Calculated properties

crystal & space group & system & theory & remark & result & observed \\
\hline
Cr2BiTe6 & No. 162 & spins antiparallel between neighbouring (0001) planes & DFT-HSE06 & - & calculated band gap 0.00 eV & - \\
Pd2Si & P-62m & +2% biaxial strain in the (10-10) plane, other dimensions held & DFT-HSE06 & - & calculated band gap 0.00 eV & unstrained Pd2Si (P-62m): band gap = 0 eV (a metal, no gap) \\
ordered Ge0.875Sn0.125 & No. 215 & - & DFT-PBEsol & - & formation energy 0.03 eV per atom & - \\
Ni2Cu4Al & No. 160 & - & DFT-PBEsol & - & lattice constant a 2.561 Å; lattice constant c 42.35 Å; density 8.256 g/cm³; mean distance to the nearest neighbour 2.482 Å & - \\
Ag2Sn3 & No. 194 & - & GAM & doubtful: it includes the strain energy of another functional's geometry & formation energy 0.22 eV per atom & - \\
C6HF5O & No. 9 & - & DFT (LDA) & doubtful & hole mass (harmonic mean over directions) 6.127 m_e & - \\
Cs2MoBr5I & No. 107 & biaxial ε_∥ = -2.25%, (001) plane & DFT-HSE06 & doubtful: the cells may be in different spin or electronic states, so their differences needn't come from the stated change & largest spin moment on one atom 1.726 μB & - \\
In5N3As2 & R3m & - & PET-OMat-S (machine-learned potential) & - & lowest optical phonon at the zone centre (negative if imaginary) 32.73 cm⁻¹ & - \\
Te2Se & No. 160 & - & r2SCAN+D3(BJ) & - & calculated band gap 0.60 eV & - \\
SnReSSe3 & No. 6 & - & DFT-PBEsol & doubtful: it includes the strain energy of another functional's geometry & formation energy -0.19 eV per atom & - \\
Bi2GeO5 & No. 36 & -1.2% strain applied along the [010] axis & DFT-r2SCAN & - & longest distance from O to its first shell of neighbours 2.779 Å; mean transverse strain 0.310 % & - \\
IrCoAl2 & No. 123 & in the IrCoGa2 lattice & TASK & - & net magnetic moment 0.10 μB per atom & - \\
W2AlC & No. 194 & - & optB88-vdW & - & volume 13.3 Å³ per atom & - \\
RbKNaAs & No. 186 & - & DFT (LDA) & doubtful: the gap is so narrow that the bands may be inverted & mean electron effective mass 0.09 electron masses & - \\
LiZnInSe3 & Cm & - & MACE-MPA-0+D3(BJ) (machine-learned potential) & - & shear modulus (Hill average) 18.45 GPa; Young's modulus (Hill average) 48.72 GPa; Poisson's ratio (Hill average) 0.320; longitudinal speed of sound in a polycrystal 3.819 km/s; transverse speed of sound in a polycrystal 1.965 km/s; elastic Debye temperature 225.4 K & - \\
Cs2Ag2HfSe4 & No. 21 & - & DFT-r2SCAN & - & lattice constant a 6.334 Å; lattice constant b 14.49 Å; lattice constant c 6.314 Å; density 5.593 g/cm³; mean distance to the nearest neighbour 2.827 Å & - \\
C6H20Cl2N2O10 & No. 15 & 3 GPa & PET-OMat-S+D3(BJ) (machine-learned potential) & - & volume 7.6 Å³ per atom & C6H20Cl2N2O10 (C2/c) at ambient pressure: volume = 8.63 Å³/atom (150 K, diffraction) \\
NaZnSb & P4/nmm & - & DFT-PBEsol & - & density of states within about 0.2 eV of the Fermi level 0.119 states/eV per atom & - \\
C16H28N2O2Zn & C2 & - & rVV10 & - & formation energy -0.26 eV per atom & - \\
ordered Sn0.5Ge0.1875Si0.3125 & No. 6 & - & DFT-r2SCAN & - & volume 27.5 Å³ per atom & - \\
MoRu8 & No. 139 & - & DFT-PBEsol & - & volume 13.6 Å³ per atom & - \\
Mg2SO4 & No. 13 & - & LDA+U & - & hole mass (harmonic mean over directions) 0.464 m_e & - \\
manganese sulfate & No. 63 & biaxial ε_∥ = -1.2%, (001) plane & PBEsol+U & - & net magnetic moment 0.83 μB per atom & - \\
tin selenide & No. 166 & - & DFT-HSE06 & - & calculated band gap 0.24 eV & SnSe (Pnma): band gap = 0.92 eV (single crystal, grown by chemical vapour transport) \\